First-principles data

| Compound | Space group | System | Functional | Remark | Volume per atom [Å^3/atom] | observed |
|---|---|---|---|---|---|---|
| SnZnO2 | P4mm | under 2 GPa pressure | PBE+D3(BJ) | - | 14.8 | - |
| Sb2I2F11 | C2 | - | r2SCAN+D3(BJ) | doubtful | 17.2 | - |
| MnNi2Cu | Cmmm | - | PET-OMat-S (machine-learned potential) | doubtful: it relaxed to a cell whose proportions differ from the given one's by over 8% | 11.6 | - |
| RuO4 | C2/c | under 2 GPa pressure | r2SCAN+rVV10 | - | 13.1 | - |
| PtS | P42/mmc | -3% biaxial strain in the (100) plane | GFN1-xTB (tight binding) | - | 18.4 | unstrained PtS (P42/mmc): volume = 18.36 Å³/atom (diffraction) |
| Sb2Te3 | R-3m | - | PET-OMat-S+D3(BJ) (machine-learned potential) | - | 32.0 | volume = 31.97 Å³/atom (302 K, diffraction) |
| Sr3Co4Sb4 | Fmm2 | - | GGA-PBE | - | 22.5 | - |
| Sc2O3 | P42/mcm | - | r²SCAN | - | 13.2 | Sc2O3 (Ia-3): volume = 11.96 Å³/atom (diffraction) |
| Ba2Hf2P3Cl3 | P-6m2 | (0001) plane strained biaxially by -1.5% | GGA-PBEsol | - | 23.2 | - |
| 1T-HfSe2 | - | under 1 GPa pressure | vdW-DF-cx | - | 23.7 | - |
| MgCdPb2O4 | P4mm | under 2 GPa pressure | rev-vdW-DF2 | - | 16.4 | - |
| Ruddlesden-Popper Sr2TiO4 | I4/mmm | at 2 GPa | rigid-ion Morse (force field) | - | 13.6 | Sr2TiO4 (I4/mmm) at ambient pressure: volume = 13.58 Å³/atom (diffraction) |
| ordered Mg0.5Zn0.5O | Cm | - | vdW-DF-cx | - | 12.0 | - |
| Sn5C3 | Cm | - | PET-OMat-S (machine-learned potential) | - | 20.9 | - |
| Ni2PI | R-3m | - | GGA-PBE | - | 16.6 | - |
| Ga3P2As | I-4m2 | - | GGA-PBEsol | - | 20.9 | - |
| FeO | Fm-3m | - | LDA | - | 9.2 | volume = 10.12 Å³/atom (298 K, diffraction) |
| W2NbSi6 | Fmmm | - | SevenNet-0 (machine-learned potential) | - | 14.2 | - |
| Fe3Co2Ni | P4/mmm | - | GGA-PBE | - | 11.6 | - |
| Sr2FeO3Cl | P4/nmm | uniaxial strain ε = +1.5% along [110] | GGA-PBEsol | - | 15.5 | unstrained Sr2FeO3Cl (P4/nmm): volume = 15.72 Å³/atom (diffraction) |
| HfZrTi2Si4 | Pm | - | GGA-PBEsol | - | 15.8 | - |
| MgCdZn2O4 | Cm | uniaxial strain ε = +1.5% along [010] | GGA-PBEsol | - | 12.9 | - |
| Mg2CdFeO4 | P4/mmm | under 5 GPa pressure | SevenNet-l3i5 (machine-learned potential) | - | 11.7 | - |
| InGa3AlP5 | R3m | - | r²SCAN | - | 21.4 | - |